DFT results

Calculations on Pb4SCl6 (Imm2) with r²SCAN, of the electrons alone, at long wavelengths yield a birefringence of 0.086 and a refractive index of 2.288.
With r²SCAN, of the electrons alone, at long wavelengths, we obtain for MgAl2Se4 (Fd-3m) a birefringence of 0.000 and a refractive index of 2.461.
Calculations on CsPbPSe4 (Pnma) with r²SCAN, of the electrons alone, at long wavelengths yield a birefringence of 0.390 and a refractive index of 2.428.
With r²SCAN, of the electrons alone, at long wavelengths, we obtain for LiY3SiSe6S (P63) a birefringence of 0.027.
Calculations on Cs2SiF6 (Fm-3m) with HSE06, of the electrons alone, at long wavelengths yield a birefringence of 0.000 and a refractive index of 1.380. Experimentally, it has a refractive index of 1.391 (cubic, at 589 nm).
With HSE06, of the electrons alone, at long wavelengths, we obtain for MgBAsO4 (Pnma, no. 62) a birefringence of 0.193 and a refractive index of 1.707.
Calculations on Ga2BaSiS6 (P1, no. 1) with r²SCAN, of the electrons alone, at long wavelengths yield a birefringence of 0.064 and a refractive index of 2.280.
With r²SCAN, of the electrons alone, at long wavelengths, we obtain for LiBe2(BO3)F2 (R32) a birefringence of 0.093 and a refractive index of 1.336.
Calculations on orthorhombic distrontium silicide with r²SCAN, of the electrons alone, at long wavelengths yield a birefringence of 0.105 and a refractive index of 3.530.
With r²SCAN, of the electrons alone, at long wavelengths, we obtain for dilithium metasilicate (Li2SiO3) (Cmc21, no. 36) a birefringence of 0.023 and a refractive index of 1.603. When it is measured, the refractive index is 1.591 (at 589 nm, least principal value, quoted from Merwin in Kracek).
Calculations on CaInCl3 (R-3) with r²SCAN, of the electrons alone yield a birefringence of 0.013 and a refractive index of 1.800.
Calculations on Pb2SrF6 (Immm, no. 71) with HSE06, of the electrons alone, at long wavelengths yield a birefringence of 0.012 and a refractive index of 1.644.
With r²SCAN, of the electrons alone, at long wavelengths, we obtain for Sn2AgNaTe3 (R3m, no. 160) a birefringence of 0.891 and a refractive index of 4.420.
With r²SCAN, of the electrons alone, at long wavelengths, we obtain for RuAsP (Pmn21) a birefringence of 0.543 and a refractive index of 4.309.
With r²SCAN, of the electrons alone, we obtain for zirconium chloride (ZrCl4) (Cmmm, no. 65) a birefringence of 0.237 and a refractive index of 1.822.
With r²SCAN, of the electrons alone, at long wavelengths, we obtain for CuEr3SiS7 (P63, no. 173) a birefringence of 0.056 and a refractive index of 2.642.
Calculations on Li2Si6O13 (C2) with r²SCAN, of the electrons alone, at long wavelengths yield a birefringence of 0.015 and a refractive index of 1.492.
Calculations on SnTlF3 (P4/nmm, no. 129) with r²SCAN, of the electrons alone, at long wavelengths yield a birefringence of 0.058 and a refractive index of 1.919.
Calculations on thallium lead trichloride (TlPbCl3) (Cmcm, no. 63) with r²SCAN, of the electrons alone yield a birefringence of 0.100 and a refractive index of 2.061.
With r²SCAN, of the electrons alone, at long wavelengths, we obtain for SnLa2S4 (Cc, no. 9) a birefringence of 0.029 and a refractive index of 2.904.
Calculations on BaHSI (R3m, no. 160) with r²SCAN, of the electrons alone, at long wavelengths yield a birefringence of 0.054 and a refractive index of 1.814.
Calculations on Au2LiP (I41/amd, no. 141) with r²SCAN, of the electrons alone, at long wavelengths yield a birefringence of 0.042 and a refractive index of 3.195.
With r²SCAN, of the electrons alone, at long wavelengths, we obtain for Al2SeS4 (I4/m) a birefringence of 0.657 and a refractive index of 2.639.
Calculations on dilithium hexafluorozirconate (Li2ZrF6) (P-31m, no. 162) with r²SCAN, of the electrons alone, at long wavelengths yield a birefringence of 0.008 and a refractive index of 1.510.
Calculations on Sn2SO4F2 (C2/c, no. 15) with r²SCAN, of the electrons alone, at long wavelengths yield a birefringence of 0.083 and a refractive index of 1.876.
With r²SCAN, of the electrons alone, at long wavelengths, we obtain for Cd3I5Br (Pmmn, no. 59) a birefringence of 0.151 and a refractive index of 2.208.
Calculations on cotunnite-type calcium dichloride with r²SCAN, of the electrons alone yield a birefringence of 0.005 and a refractive index of 1.799. Measurements on CaCl2 (Pnnm) find a refractive index of 1.52 (at 589 nm, 298 K).
Calculations on BiAgLu2Te2 (P-3m1, no. 164) with r²SCAN, of the electrons alone, at long wavelengths yield a birefringence of 0.289 and a refractive index of 3.547.
Calculations on RaIF (P4/nmm, no. 129) with r²SCAN, of the electrons alone, at long wavelengths yield a birefringence of 0.022 and a refractive index of 1.861.
With HSE06, of the electrons alone, at long wavelengths, we obtain for CuCaP (P63/mmc, no. 194) a birefringence of 0.301 and a refractive index of 3.150.
With HSE06, of the electrons alone, at long wavelengths, we obtain for orthorhombic perovskite lanthanum gallium oxide a birefringence of 0.029 and a refractive index of 2.086.
With r²SCAN, of the electrons alone, we obtain for galena (PbS) (Fm-3m) a birefringence of 0.000 and a refractive index of 3.789. In the lab, it shows a refractive index of 3.9 (at 589 nm).